DFT results

PBEsol predicts that MgZnSc4O8 (magnesium zinc scandium oxide) (F-43m, #216) (-2.4% axial strain in the [001] direction) has a volume of 12 Å³/atom.
PW91 predicts that ZrHfSi2 (Pmmm) (on the lattice of ZrTiSi2) (remark: doubtful) has an average DOS within approximately ±0.2 eV of the Fermi level of 0.382 states/eV per atom.
AM05 gives PbMg3S2Se2 (Cmmm, #65) a direction-averaged hole mass mh (harmonic mean) of 0.515 m_0, a GH of 36.21 GPa, a modulus of elasticity (Hill average) of 90.72 GPa, a Voigt-Reuss-Hill Poisson ratio ν_VRH of 0.253 and a longitudinal acoustic velocity (polycrystalline average) of 4.774 km/s.
PBE gives Cd5Se2Te3 (I-4m2) (at 3 GPa) an average electron effective mass of 0.06 m_0.
PET-OMat-S (machine-learned potential) predicts that rock salt HfC (Fm-3m, #225) has a volume of 13 Å³/atom.
PBEsol predicts that HfNb2WN4 (hafnium niobium tungsten nitride) (Pmm2, #25) has a formation energy per atom of -1.2 eV/atom.
PBE predicts that Pb2TiMnO6 (lead titanium manganese oxide) (P4/mmm, #123) (remark: doubtful: it includes the strain energy of another functional's geometry) has a formation energy per atom of -1.8 eV/atom.
PBEsol gives Nb2WVO8 (niobium tungsten vanadium oxide) (C2/m, #12) (remark: not the ground state) a net magnetic moment μ of 0.2 Bohr magnetons per atom.
PBE+D3(BJ) gives MoReS4 (molybdenum rhenium sulfide) (C2/m, #12) an average DOS within approximately ±0.4 eV of the Fermi level of 0.413 states/eV per atom.
rSCAN gives alpha-cristobalite SiO2 (P41212, #92) (remark: doubtful: it includes the strain energy of another functional's geometry) a formation energy per atom of -2.9 eV/atom. In experiments on it, the formation enthalpy is -908.3 kJ/mol (298 K).
SevenNet-0 (machine-learned potential) gives SbNbO4 (Cmmm, #65) a volume of 14 Å³/atom. As measured, SbNbO4 (Pna21) has a volume of 13.47 Å³/atom (diffraction).
rev-vdW-DF2 predicts that Ge4SSe3 (Pm, #6) (ε_biax = -3% in the (001) plane) has a longest Ge bond length in the first coordination shell of 2.616 Å and a strain perpendicular to the (001) plane of 0.869 %.
PBE+D3(BJ) predicts that In3GaSe2S2 (P3m1) (-3.6% biaxial strain in the (0001) plane) has a calculated lowest direct bandgap of 1.327 eV.
EAM (force field) gives Fe5Co2Ni3 intermetallic (P4/mmm, #123) a minimum optical phonon frequency ω_min at the Γ point (imaginary modes negative) of 62.12 cm-1.
HSE06 gives a sheet of SnSSe a CBM depth below vacuum of 5.1 eV.
PET-MAD-S 1.6 (machine-learned potential) gives WTiO4 (tungsten titanium oxide) (Cmmm, #65) (+2% axial strain in the [001] direction) a volume of 11 Å³/atom.
SevenNet-l3i5 (machine-learned potential) gives InGaZnO4 (indium gallium zinc oxide) (R3m, #160) (+1% axial strain in the [11-20] direction) a strain energy per atom of 0.525 meV per atom and a uniaxial stress σ (positive in tension) of 1.379 GPa.
optB88-vdW gives ReSTe (R3m, #160) a volume of 22 Å³/atom. As measured, ReSTe (F-43m) has a volume of 21.11 Å³/atom (296 K, diffraction).
PBEsol gives La4AgAuCu2Se8 (P2, #3) (-3% axial strain in the [010] direction) a unit-cell edge length a of 7.610 Å, a unit cell dimension b of 6.242 Å, a unit-cell edge length c of 7.819 Å, a mass density of 7.240 g/cm^3, a mean NN distance of 2.589 Å and a shortest center-to-vertex distance in the Cu coordination polyhedron of 2.387 Å.
PBEsol predicts that Co2NiSi6 (cobalt nickel silicide) (Fmmm, #69) has an average DOS within approximately ±0.4 eV of the Fermi level of 0.267 states/eV per atom.
PBE predicts that In5AlP6 (indium aluminum phosphide) (Immm, #71) has a mass density of 5.196 g/cm^3, a mean NN distance of 2.658 Å, a unit-cell edge length a of 4.587 Å, a unit cell dimension b of 7.341 Å, a unit-cell edge length c of 14.94 Å and a mean first-shell distance ⟨R⟩ for the P site of 3.058 Å.
Stillinger-Weber (force field) gives a two-dimensional (2D) nanosheet of WSe2 (tungsten selenide) (+3% in-plane biaxial strain) a strain energy per atom of 25.68 meV per atom and an avg. in-plane σ2D (tension > 0) of 4.141 N/m.
PBEsol predicts that Ba2SrSn3O9 (P4/mmm) has a mass density of 6.923 g/cm^3, a mean NN distance of 2.213 Å, a unit-cell edge length a of 4.101 Å, a unit-cell edge length c of 12.30 Å and an average distance from the Sn site to its 6 nearest neighbors of 2.050 Å.
PBE+U predicts that Rb3PdVO4 (rubidium palladium vanadium oxide) (Cmcm, #63) has a unit-cell edge length a of 6.480 Å, a unit cell dimension b of 10.11 Å and a unit-cell edge length c of 11.17 Å.
GFN1-xTB (tight binding) predicts that Ag2I3 (R-3c) (at 1.5 GPa) has an average DOS within approximately ±0.2 eV of the Fermi level of 0.973 states/eV per atom.
PBEsol gives Hf3Zr3SiC2N3 (Cm, #8) (ε_biax = +1.6% in the (001) plane) a unit-cell edge length a of 5.882 Å, a unit cell dimension b of 10.17 Å, a unit-cell edge length c of 5.702 Å, a mass density of 9.373 g/cm^3, a mean NN distance of 2.254 Å and a shortest center-to-vertex distance in the C coordination polyhedron of 2.304 Å.
MACE-MPA-0 (machine-learned potential) gives In3AsSb2 (Imm2, #44) (+1.5% axial strain in the [100] direction) a strain energy per atom of 1.174 meV per atom and a uniaxial stress σ (positive in tension) of 0.731 GPa.
HSE06@PBE predicts that a two-dimensional (2D) nanosheet of CaH4ZnO4 (-0.5% in-plane biaxial strain) has a CBM depth below vacuum of 1.3 eV.
rev-vdW-DF2 gives HfMoSe4 (hafnium molybdenum selenide) (P-3m1, #164) an average DOS within approximately ±0.4 eV of the Fermi level of 0.183 states/eV per atom.
PW91 gives Si6CGe5 (P3m1) (at 6 GPa) an average DOS within approximately ±0.4 eV of the Fermi level of 0.086 states/eV per atom.
PBE predicts that TaInO2 (tantalum indium oxide) (P-6m2, #187) has a volume of 14 Å³/atom.
Stillinger-Weber (force field) predicts that Cd2SSe (R3m) (+3% biaxial strain in the (0001) plane) has a volume of 27 Å³/atom.